First-principles data

According to r2SCAN+D3(BJ), TaPtTe5 (tantalum platinum telluride) (Cmcm) has an average DOS within approximately ±0.4 eV of the Fermi level of 0.250 states/eV per atom. According to DFT-LDA, Zn_{Pd} (14-fold site) in Pd-Au-In compound Pd5AuIn3 (P63/mcm) (site fraction 1/20) has an average DOS within approximately ±0.4 eV of the Fermi level of 0.360 states/eV per atom. According to GGA-PBEsol, IrInO4 (iridium indium oxide) (P21/c) has an average DOS within approximately ±0.4 eV of the Fermi level of 0.540 states/eV per atom. According to BEEF-vdW, Ti_{Sn} in NiAs-type SnCu (P63/mmc) (site fraction 1/16) has an average DOS within approximately ±0.4 eV of the Fermi level of 0.469 states/eV per atom. According to GGA-PBEsol, Ta_{Ti} (14-fold site) in Ti-Mo-Bi compound Ti5MoBi2 (I4/mmm) (site fraction 1/20) has an average DOS within approximately ±0.4 eV of the Fermi level of 0.877 states/eV per atom. At the r²SCAN level, Li substituting for Al in gamma′-Ni3Al (Pm-3m) (1 in 8) shows an average DOS within approximately ±0.4 eV of the Fermi level of 0.643 states/eV per atom, a spin polarization around the Fermi energy of -50.84 %, a net magnetic moment of the simulation cell (spin only) of 8.255 μ_B and a largest local spin magnetic moment μ_spin of 0.421 μ_B. According to optB88-vdW, Li_{Au} in Y5Au2Sb (yttrium gold antimonide) (I4/mcm) (site fraction 1/8) has an average DOS within approximately ±0.4 eV of the Fermi level of 0.962 states/eV per atom. According to GGA-PBEsol, Mn substituting for W (site 1 of 2) in MgW4Ir5 (P4/mmm) (1 in 16) has an average DOS within approximately ±0.4 eV of the Fermi level of 0.590 states/eV per atom, a spin polarization around the Fermi energy of -0.86 % and a largest local spin magnetic moment μ_spin of 1.704 μ_B. According to vdW-DF3-opt1, Mo_{Si} (12-fold site) in C49-titanium disilicide (Mo doping level: 5%) has an average DOS within approximately ±0.4 eV of the Fermi level of 0.389 states/eV per atom. According to SCAN+rVV10, Ba5BiAs2 (barium bismuth arsenide) (I4/mcm) (remark: doubtful: the average over energy may be far from the value at the Fermi level itself, and can even change the other way) has an average DOS within approximately ±0.4 eV of the Fermi level of 0.484 states/eV per atom. At the r2SCAN-L level, Ta_{Sn} in Ti-Sn compound Ti3Sn (Pm-3m) (site fraction 1/8) shows an average DOS within approximately ±0.4 eV of the Fermi level of 1.358 states/eV per atom. At the SOGGA level, Va_{Te}^× in AuAsTe (Pnma) (24 atoms/cell) shows an average DOS within approximately ±0.4 eV of the Fermi level of 0.361 states/eV per atom. At the DFT-LDA level, Lu_{Y} in Ca-Y-Al compound CaY2Al9 (R-3m) (site fraction 1/8) shows an average DOS within approximately ±0.4 eV of the Fermi level of 0.460 states/eV per atom. At the BEEF-vdW level, Va_{Ga}^× (5-fold site) in Sr-Ni-Ga compound SrNiGa3 (I4mm) (25 atoms/cell) shows an average DOS within approximately ±0.4 eV of the Fermi level of 0.530 states/eV per atom. At the HSE level, Mo_{Si} in Zr2Si (dizirconium silicide) (I4/mcm) (site fraction 1/8) shows an average DOS within approximately ±0.4 eV of the Fermi level of 0.553 states/eV per atom. At the optB88-vdW level, a neutral Y-on-Sc antisite in YSc2InN (P4/mmm) (30-atom cell) shows an average DOS within approximately ±0.4 eV of the Fermi level of 0.479 states/eV per atom. According to DFT-LDA, Va_{Zn}^× (9-fold site) in Y-Zn-Al compound Y3Zn4Al7 (P-1) (28 atoms/cell) has an average DOS within approximately ±0.4 eV of the Fermi level of 0.406 states/eV per atom. At the r2SCAN+rVV10 level, Sr_{Ba} (18-fold site) in Ba3Ir4Ge16 (barium iridium germanide) (Fmmm) (site fraction 1/6) shows an average DOS within approximately ±0.4 eV of the Fermi level of 0.417 states/eV per atom. According to rVV10, Sn2PtSe6 (tin platinum selenide) (C2/m) has an average DOS within approximately ±0.4 eV of the Fermi level of 0.153 states/eV per atom. At the mBEEF level, Hg_{Au} (next to 1 Au, 1 In and 6 Sn) in Au-In-Sn compound Au2InSn3 (P-6m2) (site fraction 1/12) shows an average DOS within approximately ±0.4 eV of the Fermi level of 0.421 states/eV per atom. At the DFT-LDA level, F substituting for N (site 1 of 3) in Zr6N5 (C2/m) (1 in 15) shows an average DOS within approximately ±0.4 eV of the Fermi level of 0.379 states/eV per atom. According to GAM, Pt_{Zr}^× in Zr4PtSi (zirconium platinum silicide) (P4/mcc) (24 atoms/cell) has an average DOS within approximately ±0.4 eV of the Fermi level of 0.907 states/eV per atom. At the GGA-PBEsol level, Cd_{In} (site 1 of 2) in Ti-In-Sn compound Ti12In3Sn (Pmmm) (site fraction 1/6) shows an average DOS within approximately ±0.4 eV of the Fermi level of 1.396 states/eV per atom. According to r²SCAN, Sr2TiOsO6 (strontium titanium osmium oxide) (Fm-3m) has an average DOS within approximately ±0.4 eV of the Fermi level of 0.473 states/eV per atom. At the DFT-LDA level, Ga substituting for B in TiB (Pnma) (12.5% Ga) shows an average DOS within approximately ±0.4 eV of the Fermi level of 0.542 states/eV per atom. At the GGA-PBEsol level, the Co-Ni-Pd compound Co2Ni3Pd3 (P2/m) shows an average DOS within approximately ±0.4 eV of the Fermi level of 1.275 states/eV per atom, a spin polarization around the Fermi energy of -59.17 %, a largest local spin magnetic moment μ_spin of 1.843 μ_B and an excess enthalpy over a mechanical mixture of R-3m CoNi3 and R-3m CoPd3 of 33.15 meV atom⁻¹. According to DFT-LDA, D019 Mn3Ge has an average DOS within approximately ±0.4 eV of the Fermi level of 1.551 states/eV per atom, a spin polarization around the Fermi energy of 1.38 % and a largest local spin magnetic moment μ_spin of 1.851 μ_B. Measurements on Mn3Ge (P63/mmc) find an ordered moment of 2.2 μB (hexagonal, breathing kagome, for Mn, 10 K, polarized neutron diffraction). According to GGA-PBEsol, Na_{Zr} in Mg2ScZrAu2Ag2 (P-4m2) (site fraction 1/4) has an average DOS within approximately ±0.4 eV of the Fermi level of 0.536 states/eV per atom. According to HSE, Ta2Mo2C3 (tantalum molybdenum carbide) (P-1) has an average DOS within approximately ±0.4 eV of the Fermi level of 0.311 states/eV per atom. At the r2SCAN+D3(BJ) level, Ge_{As} in Sc4AsS2 (P21/m) (site fraction 1/4) shows an average DOS within approximately ±0.4 eV of the Fermi level of 0.551 states/eV per atom. At the GGA-PBEsol level, Va_{Zr}^× in ordered Zr0.5Ti0.5Au3 (C2/m) (32 atoms/cell) shows an average DOS within approximately ±0.4 eV of the Fermi level of 0.633 states/eV per atom. At the HISS level, a neutral Y interstitial in Y2TeSe (P63/mmc) (32-atom cell) shows an average DOS within approximately ±0.4 eV of the Fermi level of 0.440 states/eV per atom.